Computed values

Task: estimate the r²SCAN+D3(BJ) result for AlB₃P₄ [Imm2].
Answer: cell volume per atom 18 A^3/atom

Q: What does PET-OMAD-S+D3(BJ) (machine-learned potential) give for ZrCl4 [P2/c]?
A: The cell volume per atom is 26 A^3/atom.
Experimentally, ZrCl4 (P2/c) has a volume of 27.82 Å³/atom (diffraction).

Task: estimate the PET-OMAD-S+D3(BJ) (machine-learned potential) result for Cs₃YBr₆ [Fm3̄m] (at a pressure of 3 GPa).
Answer: cell volume per atom 38 A^3/atom

Q: What does MACE-MPA-0 (machine-learned potential) give for YSc2In2N5 [Immm] (-2% biaxial strain in the (100) plane)?
A: The cell volume per atom is 12 A^3/atom.

Task: estimate the r²SCAN+D3(BJ) result for NbMoS3Se [P3m1].
Answer: cell volume per atom 19 A^3/atom

Q: What does DFT (PBEsol) give for TiNbN2 [P4/mmm] (+2.4% biaxial strain in the (110) plane)?
A: The cell volume per atom is 10 A^3/atom.

Task: estimate the r2SCAN meta-GGA result for hexagonal close-packed Rb.
Answer: cell volume per atom 95 A^3/atom
As measured, Rb (Im-3m) has a volume of 88.56 Å³/atom (90 K, diffraction).

Q: What does DFT (PBEsol) give for SrVSn₂Si₂ [Amm2]?
A: The cell volume per atom is 22 A^3/atom.

Q: What does r2SCAN meta-GGA give for BaSrHfSnO₆ [Pmmm] (+0.8% uniaxial deformation along [010])?
A: The cell volume per atom is 14 A^3/atom.

Q: What does CHGNet 0.3.0 (machine-learned potential) give for ordered Hg₀.₂₅Zn₀.₇₅S [P4̄m2] (under biaxial strain of -2.4% in the (001) plane)?
A: The cell volume per atom is 21 A^3/atom.

Task: estimate the PET-OMAD-S+D3(BJ) (machine-learned potential) result for In₅AlN₆ [P3m1].
Answer: cell volume per atom 14 A^3/atom

Q: What does DFT (PBE) give for Li₂ScVRh₄ [R3̄m]?
A: The cell volume per atom is 14 A^3/atom.

Q: What does DFT-LDA give for BiI₃ [P3̄1m]?
A: The cell volume per atom is 40 A^3/atom.
When BiI3 (R-3) is measured, the volume is 42.23 Å³/atom (diffraction).

Q: What does PET-OMAD-S (machine-learned potential) give for Li₇NbO₆ [R3] (under biaxial strain of +2% in the (101̄0) plane)?
A: The cell volume per atom is 9 A^3/atom.

Task: estimate the DFT (PBEsol) result for Pb₃HfZr₂S₉ [P3m1].
Answer: cell volume per atom 25 A^3/atom

Q: What does LAK give for rutile HfO2 [P42/mnm]?
A: The cell volume per atom is 13 A^3/atom.
Measurements on HfO2 (P21/c) find a volume of 11.53 Å³/atom (diffraction).

Task: estimate the PBE+D3(BJ) result for SbNbCl4I4 [Imm2].
Answer: cell volume per atom 32 A^3/atom

Q: What does DFT (PBEsol) give for VHfCN [R3m] (under biaxial strain of -0.5% in the (0001) plane)?
A: The cell volume per atom is 10 A^3/atom.

Task: estimate the DFT (PBEsol) result for ZrNbC₂ [R3̄m].
Answer: cell volume per atom 12 A^3/atom

Q: What does DFT (PBEsol) give for Pt₃Pd [Cmmm] (+1% uniaxial deformation along [100])?
A: The cell volume per atom is 15 A^3/atom.

Q: What does CHGNet 0.3.0 (machine-learned potential) give for RuSe₂ [Pnnm] (-1.6% uniaxial deformation along [010])?
A: The cell volume per atom is 19 A^3/atom.
Measurements on unstrained RuSe2 (Pa-3) find a volume of 17.41 Å³/atom (diffraction).

Q: What does DFT (PBEsol) give for ordered Hf₀.₅Zr₀.₅O₂ [Pmmn]?
A: The cell volume per atom is 11 A^3/atom.

Task: estimate the DFT (PBE) result for Ba₂ZrTiO₆ [Fm3̄m].
Answer: cell volume per atom 14 A^3/atom

Task: estimate the DFT (PBE) result for InGa₂PAs₂ [P3m1].
Answer: cell volume per atom 25 A^3/atom

Q: What does vdW-DF-cx give for TiAl [P4/nmm] (-1.5% uniaxial strain along [100])?
A: The cell volume per atom is 16 A^3/atom.

Task: estimate the DFT (PBEsol) result for TaTi₃Si₄ [Pmmm] (-1.6% uniaxial deformation along [100]).
Answer: cell volume per atom 14 A^3/atom

Q: What does MACE-MPA-0+D3(BJ) (machine-learned potential) give for ordered HgSe₀.₂₅Te₀.₇₅ [R3m]?
A: The cell volume per atom is 34 A^3/atom.

Task: estimate the MACE-MPA-0+D3(BJ) (machine-learned potential) result for ordered Ge₀.₂₅Si₀.₇₅O₂ [P321] (under biaxial strain of -1% in the (0001) plane).
Answer: cell volume per atom 16 A^3/atom

Q: What does MACE-MPA-0 (machine-learned potential) give for PtNi3Si4 [P21] (+3% uniaxial strain along [001])?
A: The cell volume per atom is 13 A^3/atom.

Q: What does r2SCAN meta-GGA give for VNbC₂ [P4/mmm]?
A: The cell volume per atom is 10 A^3/atom.

Q: What does revPBE give for TlGaF₄ [I4̄m2]?
A: The cell volume per atom is 21 A^3/atom.

Q: What does DFT (PBEsol) give for CoNiAu₂Sn₄ [P2/m] (under biaxial strain of +1% in the (100) plane)?
A: The cell volume per atom is 19 A^3/atom.